DFT results

LiAl(CN2)2 in I-42d; r2SCAN+D4; ΔH$_{f}$ -0.64 eV per atom
phosphoryl nitride (PON) in Ima2, no. 46; r2SCAN meta-GGA; ΔH$_{f}$ -1.24 eV per atom; vs expt.: PON (alloy, I-42d): formation enthalpy = -371.7 kJ/mol (298 K, high-temperature solution calorimetry in sodium molybdate melt)
Li$_{2}$MgTl in F$\bar{4}$3m, no. 216; r2SCAN meta-GGA; ΔH$_{f}$ -0.25 eV per atom
In$_{2}$TeBr in R$\bar{3}$m, no. 166; r2SCAN+rVV10; ΔH$_{f}$ -0.45 eV per atom
BaAg$_{2}$Te$_{2}$ in Pnma, no. 62; r2SCAN+rVV10; ΔH$_{f}$ -0.92 eV per atom
BaRh$_{4}$Sn$_{12}$ in Im$\bar{3}$, no. 204; r2SCAN meta-GGA; ΔH$_{f}$ -0.30 eV per atom
rock-salt sodium hydride; r2SCAN meta-GGA; ΔH$_{f}$ -0.28 eV per atom; vs expt.: formation enthalpy = -56.3 kJ/mol (rock-salt, 298 K)
Ag3AsS3 in R3c; r2SCAN+rVV10; ΔH$_{f}$ -0.15 eV per atom; vs expt.: formation enthalpy = -111 kJ/mol (by high-temperature calorimetry)